Calculated properties

We ran PBEsol on tetragonal stannic oxide (space group No. 137) (remark: doubtful: the cell is unstable against strain in DFT) and found that its polycrystalline Young's modulus (Hill) is 77.12 GPa and its ν<sub>VRH</sub> is 0.419. Experimentally, SnO2 (P42/mnm) has a Young's modulus of 230 GPa (typical, dense ceramic) and a Poisson's ratio of 0.29 (single crystal, Voigt-Reuss-Hill average of ultrasonic elastic constants).

We ran PBEsol on tetragonal niobium arsenide (space group No. 109) and found that its polycrystalline Young's modulus (Hill) is 234.8 GPa, its elastic stiffness c11 is 289.7 GPa, its elastic stiffness c12 is 155.7 GPa, its elastic stiffness c13 is 124.2 GPa and its elastic stiffness c33 is 231.3 GPa.

When Mn (space group Im-3m) is calculated with PBE (remark: not the ground state; doubtful), the polycrystalline Young's modulus (Hill) is 160.1 GPa, the elastic stiffness c11 is 261.8 GPa and the ν<sub>VRH</sub> is 0.392. As measured, Mn (cubic) has a Poisson's ratio of 0.24. As measured, Mn (α, I-43m) has a Young's modulus of 198 GPa (298 K).

We ran PBEsol on V (space group Im-3m) (remark: doubtful) and found that its polycrystalline Young's modulus (Hill) is 117.0 GPa. Experimentally, V (Im-3m) has a Young's modulus of 127.6 GPa (A2).

We ran PBE on HfZrO4 (space group P-4m2) and found that its polycrystalline Young's modulus (Hill) is 132.6 GPa and its ν<sub>VRH</sub> is 0.373.